CsRbNaScF6 (space group F-43m, No. 216)
functional: GGA-PBEsol
length of lattice vector a: 8.691 Å
mass density: 4.051 g/cc
mean NN distance: 2.264 Å

Bi2TiAlO6 (space group P4/mmm, No. 123), under 6 GPa pressure
functional: r²SCAN
length of lattice vector a: 3.830 Å
lattice parameter c: 7.625 Å
mass density: 8.741 g/cc
mean NN distance: 2.037 Å
shortest center-to-vertex distance in the Al coordination polyhedron: 1.850 Å
longest Al bond length in the first coordination shell: 1.915 Å

FeZnTe2 (space group P-4m2, No. 115), uniaxial strain ε = +3.6% along [110]
functional: rev-vdW-DF2
length of lattice vector a: 4.082 Å
lattice parameter c: 6.046 Å
mass density: 6.214 g/cc
mean NN distance: 2.663 Å
shortest center-to-vertex distance in the Fe coordination polyhedron: 2.663 Å
longest Fe bond length in the first coordination shell: 2.960 Å

Ti3MoCN (space group Imm2, No. 44), uniaxial strain ε = -1.5% along [010]
functional: r²SCAN
length of lattice vector a: 4.174 Å
unit cell dimension b: 4.190 Å
lattice parameter c: 8.746 Å
mass density: 5.766 g/cc
mean NN distance: 2.045 Å
shortest center-to-vertex distance in the N coordination polyhedron: 2.053 Å

Ga4P3N (space group Cm, No. 8), under biaxial strain of -1.2% in the (010) plane
functional: GGA-PBE
length of lattice vector a: 13.66 Å
unit cell dimension b: 3.761 Å
lattice parameter c: 6.364 Å
mass density: 4.426 g/cc
mean NN distance: 2.177 Å
shortest center-to-vertex distance in the Ga coordination polyhedron: 2.024 Å

SrCaCd4Sb4 (space group P-3m1, No. 164), under biaxial strain of +0.5% in the (0001) plane
functional: GGA-PBEsol
length of lattice vector a: 4.697 Å
lattice parameter c: 15.17 Å
mass density: 6.100 g/cc
mean NN distance: 2.954 Å
shortest center-to-vertex distance in the Ca coordination polyhedron: 3.226 Å
longest Ca bond length in the first coordination shell: 3.226 Å

Pt2Si3 (space group P63/mmc, No. 194), under biaxial strain of +0.8% in the (0001) plane
functional: GGA-PBE
length of lattice vector a: 3.971 Å
lattice parameter c: 12.04 Å
mass density: 9.579 g/cc
mean NN distance: 2.488 Å
shortest center-to-vertex distance in the Pt coordination polyhedron: 2.443 Å
longest Pt bond length in the first coordination shell: 2.731 Å
expt.: Pt2Si3 (P63/mmc): a = 3.841, c = 11.924 Å (film, X-ray diffraction)

Lu3Co6Ni2Ga (space group P63/mmc, No. 194)
functional: GGA-PBE
length of lattice vector a: 4.932 Å
lattice parameter c: 16.25 Å